Simulation summary

crystal  symmetry  system  theory  remark  ω_max(Γ) [cm-1]  measured
Ga2PSb  P3m1  -  PET-OMAD-S (machine-learned potential)  without LO-TO splitting  329  -
delafossite CuInO2  R-3m  -  GGA-PBEsol  without LO-TO splitting  661  highest zone-centre phonon = 678 cm⁻¹ (3-layer polytype, powder, Raman)
Al3P2N  Imm2  -  GGA-PBEsol  without LO-TO splitting  656  -
B2 cobalt monoaluminide  Pm-3m  6 GPa  GGA-PBEsol  without LO-TO splitting  359  -
MoWN  R3m  keeping the TaMoN lattice  GGA-PBEsol  without LO-TO splitting  583  -
rorisite (CaFCl)  -  -  GGA-PBEsol  without LO-TO splitting  339  -
Nb2ZrHfN4  I-4m2  -  GGA-PBEsol  without LO-TO splitting  565  -
InP (indium(III) phosphide)  -  2 GPa  DFT-LDA  without LO-TO splitting  313  InP (zinc blende (B3), F-43m) at ambient pressure: highest zone-centre phonon = 306.9 cm⁻¹ (confocal micro-Raman)